Calculated properties

orthorhombic Cd₅Pt₂Gd in Pmmn, no. 59; r2SCAN meta-GGA; volume per atom 21 Å^3/atom
cubic AlFeAc₂O₆ in Fm3̄m, no. 225; r2SCAN+U; volume per atom 12 Å^3/atom
monoclinic RuAsPo in P2₁/c, no. 14; r2SCAN meta-GGA; volume per atom 21 Å^3/atom
monoclinic RuSrOF₄ in C2/c, no. 15; r2SCAN meta-GGA; volume per atom 16 Å^3/atom
NaSnN in P63mc; r2SCAN meta-GGA; volume per atom 17 Å^3/atom; vs measured: volume = 17.44 Å³/atom (220 K, diffraction)
CaIn2P2 in P63/mmc; r2SCAN+rVV10; volume per atom 25 Å^3/atom; vs measured: volume = 24.39 Å³/atom (90 K, diffraction)
monoclinic Fe₂NaRb₂S₄ in C2/m, no. 12; r2SCAN meta-GGA; volume per atom 26 Å^3/atom
monoclinic H₂N₂O₆Cl₂ in P2₁/c, no. 14; r2SCAN+D4; volume per atom 14 Å^3/atom
Mg9Pt4Ge in P63/mmc; r2SCAN meta-GGA; volume per atom 18 Å^3/atom
1T-Nb2CS2 in P-3m1; r2SCAN+rVV10; volume per atom 17 Å^3/atom; vs measured: volume = 15.82 Å³/atom (diffraction)
orthorhombic BeBa₂P₂ in Pmmn, no. 59; r2SCAN+rVV10; volume per atom 27 Å^3/atom
tetragonal Ag₄SO₄ in I4̄, no. 82; r2SCAN+D4; volume per atom 15 Å^3/atom
triclinic MnCo₃Bi₄O₁₂ in P1, no. 1; r2SCAN meta-GGA; volume per atom 12 Å^3/atom
rhombohedral ZnLi₃Ge in R3m, no. 160; r2SCAN meta-GGA; volume per atom 14 Å^3/atom
rhombohedral zinc ferrite in R3̄m, no. 166; r2SCAN+U; volume per atom 11 Å^3/atom; vs measured: ZnFe2O4 (Fd-3m): volume = 10.74 Å³/atom (diffraction)
LuHO in F-43m; r2SCAN+rVV10; volume per atom 11 Å^3/atom
MgCuAs in Cmmm; r2SCAN meta-GGA; volume per atom 18 Å^3/atom; vs measured: MgCuAs (P4/nmm): volume = 16.31 Å³/atom (diffraction)
Rb2Li4Te3 in I4/mmm; r2SCAN meta-GGA; volume per atom 29 Å^3/atom
orthorhombic WTiB₄ in Immm, no. 71; DFT (PBE); volume per atom 9 Å^3/atom
monoclinic VTi₂FeO₇ in Cc, no. 9; r2SCAN+U; volume per atom 11 Å^3/atom
trigonal FeCs₇O₂ in P3, no. 143; r2SCAN meta-GGA; volume per atom 83 Å^3/atom
rhombohedral Zn₅Ni₁₂La₂ in R32, no. 155; r2SCAN meta-GGA; volume per atom 13 Å^3/atom
triclinic lithium molybdate(IV) in P1̄, no. 2; r2SCAN+U; volume per atom 9 Å^3/atom
tetragonal U₂KO₆ in P4/nmm, no. 129; r2SCAN meta-GGA; volume per atom 17 Å^3/atom
Ca2MgAs2 in Cmc21; r2SCAN meta-GGA; volume per atom 25 Å^3/atom
trigonal Ga₆Ni₇Nb₆ in P3m1, no. 156; DFT (PBE); volume per atom 15 Å^3/atom
Ca2CoH5 in I4mm; r2SCAN meta-GGA; volume per atom 11 Å^3/atom
tetragonal Pd₂CsAs₂ in P4/mmm, no. 123; r2SCAN meta-GGA; volume per atom 26 Å^3/atom
NbRe2B6 in Cmcm; r2SCAN meta-GGA; volume per atom 9 Å^3/atom
orthorhombic MnCoCsS₃ in C222₁, no. 20; r2SCAN+rVV10; volume per atom 25 Å^3/atom
hexagonal calcium fluoride in P6̄2m, no. 189, spin-restricted; r2SCAN meta-GGA; volume per atom 12 Å^3/atom; vs measured: CaF2 (Fm-3m): volume = 13.59 Å³/atom (diffraction)
Fe2Pd4GaSb in R-3m; r2SCAN meta-GGA; volume per atom 15 Å^3/atom